Ti2Sn3S4Se6 [Cm], atomically thin sheet, 2 layers
functional: vdW-DF-cx
ionization potential: 5.9 eV

La3ScO6 [Amm2], (010) facet, 9.3 Å film
functional: r²SCAN+D3(BJ)
ionization potential: 4.8 eV

CaBiS2Br [C2/m], (110) facet, 7.7 Å film
functional: vdW-DF3-opt2
ionization potential: 6.2 eV

CdBiS2Cl [C2/m], (110) facet, 11.3 Å film
functional: hybrid DFT (HSE06)
ionization potential: 6.6 eV

Pb2SnSTe2 [P3m1], (11-20) surface, 6.6 Å film
functional: MS1
ionization potential: 4.6 eV

post-perovskite CaSnO3, (110) facet, 6.0 Å film
functional: DFT (r2SCAN)
ionization potential: 5.3 eV
observed: CaSnO3 (Pnma): ionisation energy = 8.207 eV (film, 17 nm, in situ UPS)

Sr2FeTaO6 [P21/c], (010) facet, 8.4 Å film
functional: r²SCAN+rVV10
remark: not the ground state
ionization potential: 5.2 eV

InGa4NAs4 [Cm], (010) facet, 7.8 Å film
functional: optB88-vdW
ionization potential: 5.2 eV

Cs2PbF2Cl2 [I4/mmm], (100) facet, 4.9 Å film
functional: r²SCAN+SOC
ionization potential: 5.8 eV

NaDySe2 [R-3m], (11-20) facet, 4.1 Å film
functional: DFT-PBEsol
ionization potential: 4.9 eV

Mg2ZnO3, (001) film, about 13 Å thick ({100} on the underlying cubic axes), with Hg for the outermost Zn
functional: hybrid DFT (HSE06)
ionization potential: 3.4 eV

rutile SnO2 [P42/mnm], (101) facet, 10.7 Å film
functional: SCAN
ionization potential: 7.5 eV
observed: SnO2 (P42/mnm): ionisation energy = 8.6 eV